Q: What does PET-OMat-S (machine-learned potential) give for CaGaGeH (P3m1)?
A: The E_form is -0.43 eV/atom.

Q: What does DFT-PBEsol give for Cs₄F₁₂PbSn₃ (Im-3m)?
A: The E_form is -2.45 eV/atom.

Task: estimate the DFT-PBE result for Ag₃Au₂Bi (R32).
Answer: E_form 0.02 eV/atom

Q: What does PBE+D3(BJ) give for a two-dimensional structure of ordered InTe₀.₅Se₀.₅ (R3m) (1-layer)?
A: The E_form is -0.29 eV/atom.

Q: What does DFT-r2SCAN give for C₈HfNb₂Ta₄Ti (P-1)?
A: The E_form is -0.84 eV/atom.

Task: estimate the PBE+D3(BJ) result for a two-dimensional structure of I-copper tungsten sulfide (1-layer).
Answer: E_form -0.35 eV/atom

Task: estimate the DFT-PBE result for BaSr3Sn4O12 (P-42m).
Answer: E_form -2.18 eV/atom

Q: What does DFT-r2SCAN give for C54 titanium disilicide?
A: The E_form is -0.53 eV/atom.
Experimentally, it has a formation enthalpy of -170.9 kJ/mol (powder, high-temperature calorimetry).

Q: What does DFT-PBE give for ordered Cd₀.₂₅Zn₀.₇₅O (P3m1)?
A: The E_form is -1.28 eV/atom.

Q: What does PBE+D3 give for AuCdP₃ (C2/m) (remark: doubtful: it includes the strain energy of another functional's geometry)?
A: The E_form is -0.10 eV/atom.

Task: estimate the DFT (LDA) result for MnZnTe2 (Pnnm).
Answer: E_form 0.03 eV/atom

Task: estimate the PBE+D3(BJ) result for a two-dimensional structure of ordered Bi₂S₁.₅Te₁.₅ (C2/m) (1-layer).
Answer: E_form -0.26 eV/atom

Q: What does DFT-PBEsol give for Ti2PtPdSi2 (Pmn21) (remark: doubtful: it includes the strain energy of another functional's geometry)?
A: The E_form is -1.00 eV/atom.

Q: What does r2SCAN+D3(BJ)-ATM give for MgO₂S₃Zn₄ (Imm2)?
A: The E_form is -1.38 eV/atom.

Q: What does DFT-PBE give for Hf2Ti2NbC4N (Imm2) (remark: doubtful: it includes the strain energy of another functional's geometry)?
A: The E_form is -1.03 eV/atom.

Task: estimate the PET-MAD-S 1.6 (machine-learned potential) result for PtRh (R-3m).
Answer: E_form -0.06 eV/atom

Task: estimate the DFT-PBE result for Ti3Zr2N5 (C2/m).
Answer: E_form -1.74 eV/atom

Q: What does MACE-MPA-0 (machine-learned potential) give for GaMgNi₂ (Fm-3m)?
A: The E_form is -0.34 eV/atom.

Q: What does DFT-r2SCAN give for Hf₄O₁₆Si₂SnTi (P-4m2) (remark: doubtful: it includes the strain energy of another functional's geometry)?
A: The E_form is -3.27 eV/atom.

Task: estimate the DFT-PBE result for CGeSi₂ (Pmn2₁).
Answer: E_form 0.26 eV/atom

Task: estimate the DFT-PBE result for O₈Sn₃Zr (Fmm2).
Answer: E_form -1.75 eV/atom

Task: estimate the DFT-PBEsol result for BiTaO₄ (bismuth orthotantalate) (I4₁/amd).
Answer: E_form -2.09 eV/atom

Task: estimate the DFT-PBEsol result for a two-dimensional structure of As₂Bi₃SbSe₃Te₆.
Answer: E_form -0.12 eV/atom

Task: estimate the PET-OMat-S (machine-learned potential) result for CuPt-ordered In₀.₅Ga₀.₅As (R3m).
Answer: E_form -0.26 eV/atom